crystal & space group & case & functional & remark & result & experiment \\
\hline
2H-silicon carbide & - & +1.6% biaxial strain in the (11-20) plane & PBE0 & - & calculated band-gap energy 3.79 eV & unstrained SiC (2H, P63mc): band gap = 3.3 eV \\
VTaCN & P$\bar{6}$m2 & - & DFT-PBEsol & - & bulk elastic modulus 268 GPa & - \\
sphalerite (zinc sulphide) & - & -3% biaxial strain in the (001) plane & DFT-PBE & - & V/N 19.7 Å3/atom & unstrained ZnS (F-43m): volume = 19.84 Å³/atom (diffraction) \\
InSc$_{2}$N$_{3}$ & I4/mmm & - & SevenNet-l3i5+D3(BJ) (machine-learned potential) & - & V/N 11.7 Å3/atom & - \\
Ag$_{5}$Sr & P6/mmm & - & DFT-PBEsol & - & c-axis resistivity–mean free path product 8.048 10⁻¹⁶ Ω m² & - \\
α-lithia & - & - & DFT-PBEsol & - & unit-cell edge length a 4.586 angstrom; ρ 2.058 g cm⁻³; average nearest-neighbor distance 1.986 angstrom; shortest Li–X distance (X in the first shell) 1.986 angstrom; longest Li bond length in the first coordination shell 1.986 angstrom & a = 4.628 Å (antifluorite), density = 2 g/cm³ (293 K) \\
Ba & Im-3m & at 1.5 GPa & DFT-PBEsol & - & bulk elastic modulus 13 GPa & Ba (bcc, Im-3m) at ambient pressure: bulk modulus = 10.3 GPa (298 K, annealed) \\
stishovite (silicon dioxide) & P4$_{2}$/mnm & -1% uniaxial strain along [110] & GLLB-SC & - & calculated direct gap E$_{g}$,dir 8.741 eV & unstrained SiO2 (P42/mnm): optical gap = 8.75 eV (single crystal, 290 K, optical absorption threshold) \\
AlB2-type scandium diboride & - & - & DFT-r2SCAN & - & unit-cell edge length a 3.147 angstrom; lattice parameter c 3.533 angstrom; ρ 3.649 g cm⁻³; average nearest-neighbor distance 2.056 angstrom & a = 3.146, c = 3.518 Å (hexagonal), density = 3.67 g/cm³ (hexagonal) \\
B$_{2}$AlP$_{2}$Sb & P3m1 & - & DFT (LDA) & - & V/N 16.3 Å3/atom & - \\
sulvanite Cu3NbTe4 & P-43m & - & PET-OMAD-S (machine-learned potential) & without LO-TO splitting & ω$_{max}$(Γ) 256 cm-1 & - \\
ZnBeSeTe & P3m1 & -1.5% biaxial strain in the (0001) plane & optB86b-vdW+U & - & calculated band-gap energy 1.48 eV & - \\